Computed values

| Compound | Space group | measured | Method | Remark | net magnetic moment μ [μB per atom] |
|---|---|---|---|---|---|
| B2 MgAg | - | - | r²SCAN | - | 0.00 |
| Sr₆Sb₃Cl | No. 167 | - | r²SCAN+rVV10 | - | 0.00 |
| Re-Co-Os-Ir compound ReCoOsIr₇ | No. 129 | - | r²SCAN | - | 0.26 |
| LaCuO₂Br | No. 63 | - | r²SCAN+rVV10 | - | 0.00 |
| zirconium chromium silicide (ZrCrSi) | No. 129 | - | PBE | - | 0.00 |
| CsRb2(BF4)F2 | Cm | - | r²SCAN | - | 0.00 |
| potassium strontium gold silicide (KSrAu₂Si₂) | No. 187 | - | r²SCAN | - | 0.00 |
| nickel cobalt oxide (NiCo₂O₄) | No. 11 | NiCo2O4 (spinel, Fd-3m): saturation moment per atom 0.214 μB (0 K) | r²SCAN+U | - | 0.00 |
| SrSiN2 | P21/c | - | r²SCAN | - | 0.00 |
| Bi₂Ge₂Te₅ | No. 156 | - | vdW-DF-cx | - | 0.00 |
| K₄WO₄Te | No. 8 | - | r²SCAN+rVV10 | - | 0.00 |
| Li₆O(CO₃)₂ | No. 71 | - | r²SCAN | - | 0.00 |
| CuHgSeCl | No. 55 | - | PBE | - | 0.00 |
| NH₄NiBr₃ | No. 140 | - | r²SCAN | - | 0.00 |
| calcium aluminum carbide (CaAl₂C₂) | No. 164 | - | HSE06 | - | 0.00 |
| Cs2PdICl5 | I4mm | - | r²SCAN | - | 0.00 |
| silver vanadium oxide (Ag₂VO₄) | No. 2 | - | r²SCAN | - | 0.00 |
| lithium zirconium nitride (Li₅Zr₄N₇) | No. 160 | - | r²SCAN | - | 0.00 |
| Y-Mg-Co compound YMgCo₄ | No. 216 | - | r²SCAN | - | 0.93 |
| LiN | I-4m2 | - | r²SCAN | - | 0.00 |
| Mn2CoSb | Cmcm | Mn2CoSb (F-43m): saturation moment per atom 0.98 μB (polycrystal, 5 K, SQUID) | r²SCAN | - | 2.23 |
| Ag2Mg3C9Cl8 | P-3m1 | - | r²SCAN+rVV10 | - | 0.00 |
| barium calcium manganese hydride (BaCaMnH₇) | No. 113 | - | PBEsol | - | 0.00 |
| Gd-Mg-Bi compound GdMg₅Bi₄ | No. 164 | - | r²SCAN+rVV10 | the magnetic order is undecided | 0.00 |